Calculated properties

compound & space group & method & mean plasma frequency [eV] & experiment \\
\hline
PaP₃ & C2/m & r2SCAN, from the Fermi surface & 2.49 & - \\
PdTe2 & P-3m1 & r2SCAN, from the Fermi surface & 5.73 & plasma energy = 4.5 eV (in the basal plane, 10 K, infrared reflectivity) \\